First-principles data

We ran r2SCAN on Hf$_2$NbMo$_3$ in R$\bar{3}$m (+2% (0001) biaxial strain) and found that its electronic density of states near the Fermi level (within about 0.2 eV) is 0.569 states/eV per atom, its energy difference ΔE with respect to the unstrained lattice is 13.92 meV atom⁻¹ and its ⟨σ$_∥$⟩ (tension positive) is 5.910 GPa.
When PS$_2$ in C2 is calculated with r²SCAN+D3(BJ), the average volume per atom is 22.9 Å3/atom.
We ran MEAM (force field) on CoNi$_3$Al$_4$ in Pmmm and found that its average volume per atom is 11.9 Å3/atom.
When Fe3PdPtNi7 in Pmmm is calculated with BLYP (remark: doubtful: it includes the strain energy of another functional's geometry), the E$_f$ is -0.06 eV/atom.
We ran PBEsol on Au$_4$Ag$_4$Si in I4/mmm and found that its average volume per atom is 16.6 Å3/atom.
We ran HSEsol on hexagonal tungsten carbide in P$\bar{6}$m2 (-2.4% uniaxial strain parallel to [1$\bar{1}$00]) and found that its electronic density of states near the Fermi level (within about 0.2 eV) is 0.084 states/eV per atom, its energy difference ΔE with respect to the unstrained lattice is 14.13 meV atom⁻¹ and its axial stress under uniaxial loading (tensile positive) is -18.63 GPa.
We ran rev-vdW-DF2 on MoOBr$_2$ (molybdenum(IV) oxybromide) in C2/m (at 4 gigapascals) and found that its electronic density of states near the Fermi level (within about 0.2 eV) is 0.374 states/eV per atom.
When Sn4Ge2S3Te3 in P3m1 is calculated with r2SCAN, the average volume per atom is 27.2 Å3/atom.
When ReAu$_3$Cu in C2/c is calculated with r2SCAN, the electronic density of states near the Fermi level (within about 0.2 eV) is 0.431 states/eV per atom, the spin polarization near the Fermi level is 25.97 % and the largest atomic spin magnetic moment is 1.936 Bohr magnetons.
We ran r²SCAN+rVV10 on Zr$_2$Co$_3$Ni in R$\bar{3}$m and found that its average volume per atom is 13.3 Å3/atom.
When Co$_4$CuIn in F$\bar{4}$3m is calculated with r2SCAN, the electronic density of states near the Fermi level (within about 0.2 eV) is 0.936 states/eV per atom, the spin polarization near the Fermi level is -57.93 % and the largest atomic spin magnetic moment is 1.916 Bohr magnetons.
When PbZrS$_3$ in Pm$\bar{3}$m is calculated with HSE06, the average volume per atom is 24.5 Å3/atom. Experimentally, PbZrS3 (Pnma) has a volume of 23.63 Å³/atom (diffraction).
We ran PET-OMat-S (machine-learned potential) on CoPd$_2$PtGe$_8$ in C2 and found that its K$_0$ is 109 GPa.
When AlMo$_5$ in Cmmm is calculated with HSEsol, the computed band gap is 0.00 eV.
We ran HSEsol on Zr$_3$SiP in Cmcm and found that its average volume per atom is 19.2 Å3/atom.
We ran PET-OMat-S (machine-learned potential) on Rh$_3$Au$_5$ in I$\bar{4}$m2 and found that its K$_0$ is 161 GPa.